First-principles data

LDA run on trigonal LiIrSe₂ in P3̄m1, trigonal finished: V/N = 17 A^3/atom
r²SCAN run on tetragonal Ta₈NiSi₃ in P422, tetragonal finished: wavenumber of the lowest-lying optical phonon at the Brillouin zone centre (negative if imaginary) = 105.9 cm-1
HSE06 run on tetragonal Ir₂ZnSi in P4/mmm, tetragonal finished: V/N = 13 A^3/atom
PBEsol run on HfW in P21/m finished: electron-phonon coupling parameter = 0.695, mean free path of electrons at 300 K = 3.597 nm
PBEsol run on monoclinic MgWSe₄ in P2/c, monoclinic finished: K0 = 57 GPa
BLYP run on rhombohedral KLi₂P in R3m, rhombohedral finished: G_VRH = 12.16 GPa, polycrystalline Young's modulus (Hill) = 30.69 GPa, C11 = 64.18 GPa, C12 = 11.80 GPa, C13 = 0.09 GPa
MACE-MPA-0 (machine-learned potential) run on cubic La₄NiPt₃Bi₄ in P4̄3m, cubic finished: G_VRH = 33.97 GPa, polycrystalline Young's modulus (Hill) = 89.57 GPa, maximum zone-centre vibrational frequency of the computational cell = 128.8 cm-1, mixing enthalpy with respect to F4̄3m LaNiBi and F4̄3m LaPtBi = 4.922 meV/atom, Poisson's ratio (Hill) = 0.318, vL (polycrystal) = 3.516 km/s
r2SCAN+D3(BJ) run on rhombohedral KOsF₆ in R3̄m, rhombohedral finished: formation energy from the elements = -2.4 eV atom⁻¹
LDA run on trigonal La₃YO₆ in P3m1, trigonal finished: V/N = 15 A^3/atom
PBEsol run on monoclinic NaInSe₂ in C2, monoclinic finished: V/N = 26 A^3/atom [experiment: NaInSe2 (R-3m): volume = 23.79 Å³/atom (diffraction)]
HSE06 run on Heusler MnCo₂Si in Fm3̄m, cubic finished: net spin moment = 1.3 μ_B/atom [experiment: saturation moment per atom = 1.27 μB (full-Heusler, bulk)]
r²SCAN run on Ba2N2Cl in C2/c finished: wavenumber of the lowest-lying optical phonon at the Brillouin zone centre (negative if imaginary) = 60.72 cm-1
PBEsol+DMFT run on trigonal TaZrVN₃ in P3, trigonal finished: max. long-lived d moment (PM state) = 0.203 μB, largest equal-time local magnetic moment of any d shell = 1.737 μB, quasiparticle mass enhancement 1/Z = 1.162
SevenNet-l3i5 (machine-learned potential) run on tetragonal Rb₅NaS₂Te in P4/mmm, tetragonal finished: K0 = 14 GPa
rVV10 run on trigonal Bi₄As₂Se₃ in P3̄m1, trigonal, -2% [11̄00] uniaxial strain (remark: without LO-TO splitting) finished: maximum zone-center phonon frequency (no LO-TO splitting) = 166 cm-1
vdW-DF-C09 run on 1T-PdSe₂ finished: DOS within ~0.2 eV of EF = 0.428 states/eV per atom, Fermi velocity averaged over the Fermi surface = 5.713 10⁵ m/s
PBEsol run on SnSi5C6 in Pmm2 (remark: doubtful) finished: static relative permittivity = 11
HISS run on tetragonal Sc₂Zr₂CoNiZn₂ in I4mm, tetragonal finished: calculated energy band gap = 0.0 eV
PBEsol run on orthorhombic CoCuTi₂ in Imm2, orthorhombic, constrained to the CoCuAl₂ lattice finished: avg. NN distance rNN = 2.482 angstrom, average distance from the Ti site to its 12 nearest neighbors = 2.591 angstrom
PBEsol run on Ti3NbCN3 in P4mm finished: DOS within ~0.2 eV of EF = 0.380 states/eV per atom, G_VRH = 199.7 GPa, polycrystalline Young's modulus (Hill) = 490.8 GPa, C11 = 555.4 GPa, C12 = 220.5 GPa, C13 = 127.5 GPa
r²SCAN run on CsCl-type LaZn (remark: without LO-TO splitting) finished: maximum zone-center phonon frequency (no LO-TO splitting) = 116 cm-1
r²SCAN run on ScRh2NiB in P4/mmm finished: DOS within ~0.2 eV of EF = 0.056 states/eV per atom
rMS-RPBEl run on HfCoZn in Cmcm, +0.75% uniaxial strain along [100] finished: V/N = 15 A^3/atom
HSE06 run on Mg2TaPt3 in P4/mmm finished: formation energy from the elements = -0.9 eV atom⁻¹
r2SCAN+SOC run on BaSr2CaTe4 in P2/m, -0.5% biaxial strain in the (100) plane finished: V/N = 38 A^3/atom
PBEsol run on CrB-type YSi, +1.6% [100] uniaxial strain finished: V/N = 21 A^3/atom
r²SCAN run on rhombohedral Na₂TiTeO₆ in R3, rhombohedral finished: orientationally averaged electronic relative permittivity εr,∞ = 3.579, orientationally averaged refractive index in the long-wavelength limit = 1.892, birefringence (ne − no) = -0.353
HSE06 run on Ta4AlSi in I422 finished: V/N = 16 A^3/atom
r²SCAN run on orthorhombic Mo₂VSi₆ in C222, orthorhombic finished: electron-phonon coupling parameter = 0.221, mean free path of electrons at 300 K = 8.148 nm
Stillinger-Weber (force field) run on triclinic CdHgZn₂Se₃Te in P1, triclinic finished: K0 = 60 GPa
WC run on tetragonal ZrTaTi₂Ge₂ in P4mm, tetragonal (remark: doubtful: it includes the strain energy of another functional's geometry) finished: formation energy from the elements = -0.6 eV atom⁻¹
optPBE-vdW run on SiC in Ama2 finished: DOS within ~0.4 eV of EF = 0.168 states/eV per atom